Calculated properties

Calculations on a (11-20)-oriented surface of NbTaC (P3m1) (7.8 Å film) with DFT (PBE) yield a D(E) averaged from about 0.2 eV below to about 0.2 eV above E_F of 0.635 states/eV per atom.
With CHGNet 0.3.0+D3(BJ) (machine-learned potential), we obtain for a nanosheet of WSSe (R3m) (3 layers) a cleaving energy of 0.6 J m-2.
With DFT (PBE), we obtain for PdBiSb (P-1) a unit-cell parameter a of 4.231 Å, a b-axis lattice constant of 5.586 Å, a c lattice constant of 6.806 Å, a mass per unit volume of 9.718 g cm⁻³, a mean nearest-neighbour (NN) spacing of 2.806 Å and a closest atom–atom distance of 2.761 Å.
Calculations on the (110) surface of SiTe2 (I-42d) (15.5 Å film) with PET-MAD-S 1.6 (machine-learned potential) yield a surface formation energy of 0.4 J m-2.
Calculations on the (11-20) surface of NaYF4 (R-3m) (7.7 Å film) with DFT (PBE) yield an EA of 1.3 eV.
Calculations on copper at the magnesium position in T2-MgAl2C2 (1 in 9) with r2SCAN meta-GGA yield a unit-cell parameter a of 3.377 Å, a c lattice constant of 5.754 Å, a doped-site bond distance d_avg, averaged over the 12 nearest neighbours of 2.662 Å and a volumetric strain based on volume per atom of -0.011 %.
With MACE-MPA-0 (machine-learned potential), we obtain for phosphorus at the boron position in anti-NiAs-type RhB (1 in 16) a substitution energy of 0.2 eV.
Calculations on a (010)-oriented surface of InGaAlP3 (Imm2) (8.0 Å film) with DFT (PBEsol) (remark: doubtful: it includes the strain energy of another functional's geometry) yield a surface formation energy of 0.8 J m-2.
With DFT (PBEsol), we obtain for a neutral phosphorus-on-arsenic antisite in Ga2AlPAs2 (Imm2) (30-atom cell) a mean outward relaxation of the nearest neighbours around the defect of -0.067 Å and a largest displacement magnitude among host-lattice atoms of 0.068 Å.
With PET-OMat-S (machine-learned potential), we obtain for Pb4Sn2SeSTe4 (Cm) a ΔE_f of -0.4 eV atom⁻¹.
With PBE+D3, we obtain for Sn substituting for In (site 1 of 2) in γ-InSe (R3m) (1 in 14) (remark: doubtful: it includes the strain energy of another functional's geometry) a substitution energy of 0.9 eV.
With r2SCAN meta-GGA, we obtain for a (10-10)-oriented surface of wurtzite GaN (8.3 Å film) an EA of 3.9 eV. In the lab, it shows an electron affinity of 4.06 eV ((10-10) face, scanning tunnelling spectroscopy in vacuum).
With PET-OMat-S (machine-learned potential), we obtain for phosphorus at the nitrogen position (site 2 of 4) in Nb4WCN4 (P3m1) (1 in 16) a substitution energy of 2.8 eV.
Calculations on cadmium at the sodium position in NaCrSe2 (R-3m) (1 in 7) with DFT-LDA yield a substitution energy of 1.9 eV.
Calculations on In2Te3 (Cm) with DFT (PBEsol) yield a unit-cell parameter a of 7.546 Å, a b-axis lattice constant of 13.05 Å, a c lattice constant of 4.362 Å, a mass per unit volume of 5.803 g cm⁻³, a mean nearest-neighbour (NN) spacing of 2.773 Å and an average distance from Te to its 2 nearest neighbors of 2.805 Å. Experiment gives In2Te3 (F-43m) a density of 5.8 g/cm³.
Calculations on the (11-20) surface of InGaNAs (R3m) (7.2 Å film) with r2SCAN meta-GGA yield an ionization potential (IP) of 4.8 eV.
Calculations on Mo2S3Se (Pm) with rVV10 yield a m_h* (harmonic average over directions) of 0.808 m₀.
Calculations on Cd3S2Te (P-3m1) with rev-vdW-DF2 yield a computed VBM–CBM gap of 0.0 eV.
Calculations on a (11-20)-oriented surface of YScAlN3 (P3m1) (4.8 Å film) with DFT (PBEsol) yield an EA of 2.9 eV.
Calculations on a (11-20)-oriented surface of HfSiC2 (R3m) (9.9 Å film) with HSE06@PBE yield a computed VBM–CBM gap of 1.5 eV.
With PBE+D3, we obtain for a neutral O vacancy (next to 1 Ga) in BaLaGaO4 (I4mm) (35-atom cell, from the pure elements) (remark: doubtful: it includes the strain energy of another functional's geometry) a formation enthalpy of 5.0 eV.
With HSE06@PBE, we obtain for SnGeSe2 (Pmn21) (remark: doubtful) a computed largest E_g near the Fermi energy of 1.088 eV and a computed gap between the highest occupied and lowest unoccupied levels of 1.088 eV.
With PBE+D3(BJ), we obtain for indium at the molybdenum position in WMoS4 (P-6m2) (1 in 4) a unit-cell parameter a of 3.222 Å, a c lattice constant of 11.96 Å, a doped-site bond distance d_avg, averaged over the 6 nearest neighbours of 2.541 Å and a volumetric strain based on volume per atom of 3.382 %.
With DFT (PBEsol), we obtain for Cd3ZnS2Se2 (Cm) a closest atom–atom distance of 2.336 Å.